Simulation summary

Q: What does DFT (r2SCAN) give for the (11-20) F6 Fr1 Ru1 surface (R-3m) (film thickness 8.1 Å)?
A: The largest single-site spin moment (m_max) is 1.825 Bohr magnetons.

Q: What does PBEsol+D3 give for the (001) B1 NdP surface (film thickness 8.7 Å)?
A: The largest single-site spin moment (m_max) is 3.150 Bohr magnetons.

Task: estimate the r2SCAN+rVV10 result for Cl3 Mo1 S1 (P-1).
Answer: largest single-site spin moment (m_max) 0.762 Bohr magnetons

Task: estimate the DFT (r2SCAN) result for the (10-10) Mn2 O6 Ti1 surface (P-31m) (film thickness 16.5 Å) (remark: not the ground state).
Answer: largest single-site spin moment (m_max) 2.575 Bohr magnetons

Task: estimate the DFT (r2SCAN) result for the (010) Ni1 O4 Rb4 surface (C2/m) (film thickness 12.7 Å).
Answer: largest single-site spin moment (m_max) 0.923 Bohr magnetons

Q: What does HLE17 give for Br substituting for Se (site 2 of 4) in In2GaSe2S (P3m1) (1 in 16)?
A: The largest single-site spin moment (m_max) is 0.079 Bohr magnetons.

Task: estimate the DFT (r2SCAN) result for a neutral Zr interstitial in Zr2TiGeO8 (I-4) (24-atom cell) (remark: doubtful: two programs disagree under PBEsol).
Answer: largest single-site spin moment (m_max) 0.734 Bohr magnetons

Task: estimate the HLE16 result for Gd2Ti2O7 pyrochlore.
Answer: largest single-site spin moment (m_max) 6.648 Bohr magnetons
Experimentally, it has an ordered moment of 7 μB (pyrochlore, polycrystal, for Gd, 0.8 K, on the ordered three quarters of Gd spins, intermediate phase, 160Gd-enriched, polarised neutron diffraction).

Task: estimate the DFT (PBEsol) result for the (010) Co2 Na3 O6 Sb1 surface (C2/m) (film thickness 13.6 Å).
Answer: largest single-site spin moment (m_max) 2.550 Bohr magnetons

Q: What does DFT (PBEsol) give for a (001) film of Y2O3 (about 13 Å thick, with Gd for the outermost Y)?
A: The largest single-site spin moment (m_max) is 6.764 Bohr magnetons.

Q: What does WC give for Ba2 La1 O6 Ru1 (P-1) (remark: not the ground state)?
A: The largest single-site spin moment (m_max) is 1.889 Bohr magnetons.
In experiments on Ba2 La1 O6 Ru1 (P-1), the ordered moment is 1.96 μB (powder, for Ru, neutron diffraction).

Task: estimate the r2SCAN+rVV10 result for Ag2FeSiS4 (Pc).
Answer: largest single-site spin moment (m_max) 3.359 Bohr magnetons

Task: estimate the DFT (PBEsol) result for BaCaRu2O8 (R-3).
Answer: largest single-site spin moment (m_max) 0.858 Bohr magnetons

Task: estimate the hybrid DFT (HSE06) result for the (100) Fe3 Ni2 Pt4 surface (C2/m) (film thickness 7.8 Å) (remark: doubtful: the result may have an error that comes from the set-up or the analysis).
Answer: largest single-site spin moment (m_max) 3.540 Bohr magnetons

Task: estimate the r2SCAN+rVV10 result for Cr2 Mn1 O8 Ti1 (Cm).
Answer: largest single-site spin moment (m_max) 2.527 Bohr magnetons and mixing energy relative to Cr3MnO8 and Ti3MnO8 in the Cm structure -1.807 meV atom⁻¹

Q: What does DFT (PBEsol) give for the (101) Br4 Cl2 Mn1 Tl2 surface (I4/mmm) (film thickness 5.7 Å)?
A: The largest single-site spin moment (m_max) is 2.797 Bohr magnetons.